Task: estimate the SCAN+rVV10 result for Au3 In2 Ni1 (P-3m1).
Answer: mean atomic volume 17.1 A^3/atom

Q: What does HSE06 give for Ba1 Li2 Se2 (I4/mmm)?
A: The mean atomic volume is 22.9 A^3/atom.

Task: estimate the PBEsol result for Mg4ZnCdAs4 (Cm).
Answer: mean atomic volume 20.4 A^3/atom

Task: estimate the PET-OMAD-S (machine-learned potential) result for dolomite CaMgC2O6 (R-3) (+0.5% uniaxial strain along [0001]).
Answer: mean atomic volume 10.7 A^3/atom
In experiments on unstrained CaMgC2O6 (R-3), the volume is 10.67 Å³/atom (diffraction).